Computed values

With DFT (r2SCAN), we obtain for Ba2Nb2O7 (P-1) (no spin) a computed VBM–CBM gap of 4.61 eV.
Calculations on SmAg3Se3 (R-3) with hybrid DFT (HSE06) (remark: 4f levels left out) yield a computed VBM–CBM gap of 1.59 eV.
Calculations on Hf12ZrN7 (R-3) with DFT-PBEsol yield a computed VBM–CBM gap of 0.00 eV.
Calculations on PrInTe₂ (R3̄m, no. 166) (start: HSE06) with GW (G0W0 from HSE06) (remark: 4f levels left out) yield a computed VBM–CBM gap of 0.64 eV.
With hybrid DFT (HSE06), we obtain for La₂NpO₆ (C2/m, no. 12) a computed VBM–CBM gap of 2.18 eV.
With DD-RSH-CAM with spin-orbit coupling, we obtain for luzonite-type In₀.₂₅Ga₀.₇₅P a computed VBM–CBM gap of 2.11 eV.
With DFT-PBEsol, we obtain for Ta₄NbC₄ (I4/m, no. 87) a computed VBM–CBM gap of 0.00 eV.
With hybrid DFT (HSE06), we obtain for ordered MgSn₀.₅Ge₀.₅N₂ (Pmn2₁, no. 31) a computed VBM–CBM gap of 2.78 eV.
With r²SCANh, we obtain for Pb₈Zr₇SnO₂₄ (Pm3̄m, no. 221) a computed VBM–CBM gap of 3.55 eV.
With hybrid DFT (HSE06), we obtain for MgZnTeSe (P3m1) a computed VBM–CBM gap of 2.60 eV.
Calculations on Fe13Ir3 (P4/mmm) with DFT (r2SCAN) yield a computed VBM–CBM gap of 0.00 eV.
When AsSe (amorphous) is measured, the optical gap is 2.0 eV (approximate). With r²SCAN+D4, we obtain for arsenic monoselenide (AsSe) (Pbcn, no. 60) a computed VBM–CBM gap of 0.37 eV.
Calculations on Ag₂CdGeSe₄ (Pc, no. 7) with hybrid DFT (HSE06) yield a computed VBM–CBM gap of 1.27 eV.
Calculations on Sr₁₆GeV₇O₃₂ (P1̄, no. 2) with r²SCAN+U yield a computed VBM–CBM gap of 1.10 eV.
In experiments on Ag2ZnGeS4 (I-42m), the band gap is 2.5 eV (tetragonal). Calculations on Ag2ZnGeS4 (I-42m) with an optimally tuned hybrid with spin-orbit coupling yield a computed VBM–CBM gap of 2.03 eV.
With GW (G0W0 from r²SCAN), we obtain for GeAsSe (Pnna) (start: r²SCAN) a computed VBM–CBM gap of 2.55 eV.
Calculations on Pb3Mg2O8 (P63mc) with hybrid DFT (HSE06) yield a computed VBM–CBM gap of 2.09 eV.
With an optimally tuned hybrid with spin-orbit coupling, we obtain for Cu₃ScSe₃ (R3̄, no. 148) a computed VBM–CBM gap of 1.58 eV.
Calculations on olivine-type Mg₂SnSe₄ with hybrid DFT (HSE06) yield a computed VBM–CBM gap of 2.35 eV.
Calculations on Sr₂₃Hf₄RuO₃₂ (Cmmm, no. 65) with r²SCAN0 yield a computed VBM–CBM gap of 4.57 eV.
When Ca2V2O7 (P-1) is measured, the band gap is 2.67 eV (powder, UV-visible absorption edge). Calculations on calcium pyrovanadate (Ca₂V₂O₇) (P1̄, no. 2) with an optimally tuned hybrid yield a computed VBM–CBM gap of 5.33 eV.
Calculations on Ca₃SnTe₄ (P4/mmm, no. 123) with r²SCANh yield a computed VBM–CBM gap of 1.15 eV.
In the lab, TlInS2 (monoclinic layered, C2/c) shows a band gap of 2.23 eV (300 K, optical measurements). With r²SCAN+rVV10, we obtain for thallium indium disulfide-III (P6₃/mmc, no. 194) a computed VBM–CBM gap of 0.09 eV.
Measurements on Zn2TiO4 (cubic inverse spinel, Fd-3m) find an optical gap of 3.44 eV (direct Tauc plot, phase assigned within multiphase powder, diffuse reflectance Tauc plot). Calculations on ordered inverse spinel zinc orthotitanate with G0W0 with spin-orbit coupling yield a computed VBM–CBM gap of 4.57 eV.